Calculated properties

BLYP predicts that Hg<sub>4</sub>SSe<sub>2</sub>Te [Cm] has a volume of 34 Å³ per atom.
PET-OMat-S (machine-learned potential) predicts that CoNiSi<sub>4</sub> [P4/mmm] (+1% uniaxial strain parallel to [001]) has a volume of 13 Å³ per atom.
GFN1-xTB (tight binding) predicts that NbSSe [P-3m1] has a volume of 17 Å³ per atom.
MACE-MPA-0 (machine-learned potential) gives Mn<sub>2</sub>SbCl [P-6m2] a volume of 22 Å³ per atom.
PET-MAD-S 1.6+D3(BJ) (machine-learned potential) gives lead zirconate titanate 50/50 [P4mm] (ε<sub>biax</sub> = -2% in the (100) plane) a volume of 13 Å³ per atom.
r²SCAN+D3(BJ) predicts that TaMo<sub>3</sub>S<sub>8</sub> [P-6m2] has a volume of 18 Å³ per atom.
PET-OMAD-S (machine-learned potential) gives Li<sub>2</sub>Sn [Fm-3m] a volume of 23 Å³ per atom.
PET-OMAD-S (machine-learned potential) gives HfZr<sub>5</sub>N<sub>6</sub> [C2/m] a volume of 12 Å³ per atom.
revTPSS predicts that nickel beryllide [Pm-3m] has a volume of 9 Å³ per atom.
rev-vdW-DF2 gives ordered WSe<sub>0.5</sub>Te<sub>1.5</sub> [P-3m1] a volume of 24 Å³ per atom.
DFT-LDA predicts that rhombohedral diantimony triselenide [R-3m] has a volume of 26 Å³ per atom. Experiment gives Sb2Se3 (Pnma) a volume of 26.92 Å³/atom (diffraction).
SevenNet-0 (machine-learned potential) gives CaTiO3 [Amm2] a volume of 12 Å³ per atom. In the lab, CaTiO3 (Pnma) shows a volume of 11.18 Å³/atom (diffraction).